Computed values

LaScAl₂O₆ (No. 121) / PET-OMat-S (machine-learned potential) / lowest zone-center optical phonon frequency (negative if imaginary): -213.8 cm-1
HfMoCo₄ (No. 216) / GGA-PBEsol / cell volume per atom: 12.2 A^3/atom
ZrPbSi₃Ge₅ (No. 1) / PET-OMat-S (machine-learned potential) / G_VRH: 20.00 GPa / isotropic Young's modulus in the Voigt–Reuss–Hill (VRH) scheme: 53.39 GPa / Voigt-Reuss-Hill Poisson ratio ν_VRH: 0.335 / polycrystalline longitudinal elastic wave velocity vl: 3.812 km/s / polycrystalline transverse sound velocity: 1.901 km/s / θD from the mean sound velocity: 225.3 K
Sn3SiO8 (P2) / MACE-MPA-0 (machine-learned potential) (remark: without LO-TO splitting) / maximum zone-center phonon frequency (no LO-TO splitting): 735 cm-1
NbWSi₄ (No. 65) / GGA-PBE / density of electronic states g(E) within roughly 0.2 eV on either side of the Fermi level: 0.261 states/eV per atom
GeSi₁₁ (No. 5) / SCAN (remark: doubtful: it includes the strain energy of another functional's geometry) / formation energy from the elements: 0.01 eV atom⁻¹
antiperovskite Sc₃InC (No. 221) / GGA-PBEsol / cell volume per atom: 18.3 A^3/atom
rock-salt SrO (Fm-3m), at 4 GPa / GGA-PBE / cell volume per atom: 16.8 A^3/atom; vs experiment: SrO (Fm-3m) at ambient pressure: volume = 17.01 Å³/atom (diffraction)
Y₂O₃ (No. 11) / MACE-MPA-0 (machine-learned potential) / bulk modulus: 139 GPa; vs experiment: Y2O3 (Ia-3): bulk modulus = 145 GPa
K₃HI₂ (No. 123), at the lattice parameters of Rb₃HI₂ / GW (G0W0@PBE) / calculated bandgap: 5.33 eV
Sn2ZrTiO6 (Fm-3m) / GW (G0W0@PBEsol) / calculated bandgap: 2.14 eV
AlInN₂ (No. 166), +2.25% strain applied along the [0001] axis / HSE06@PBE / calculated lowest direct bandgap: 3.406 eV; vs experiment: Al0.5In0.5N (alloy, wurtzite, P63mc): optical gap = 2.56 eV (film, sputtered on sapphire, degenerate n-type 10^20-10^21 cm-3, Burstein-Moss shifted)
ilmenite-type LiTaO₃, under +5.4% shear between [112̄0] and [0001] / GGA-PBE / calculated bandgap: 4.48 eV; vs experiment: unstrained LiTaO3 (R3c): band gap = 4.7 eV
BaCoSO (No. 63), antiferromagnetic order between adjacent (001) planes / GGA-PBEsol / cell volume per atom: 18.2 A^3/atom
VMoN₂ (No. 156), -0.5% biaxial strain parallel to (0001) / MACE-MPA-0 (machine-learned potential) / cell volume per atom: 9.4 A^3/atom
wurtzite GaN (No. 186) / TPSS / lowest zone-center optical phonon frequency (negative if imaginary): 126.2 cm-1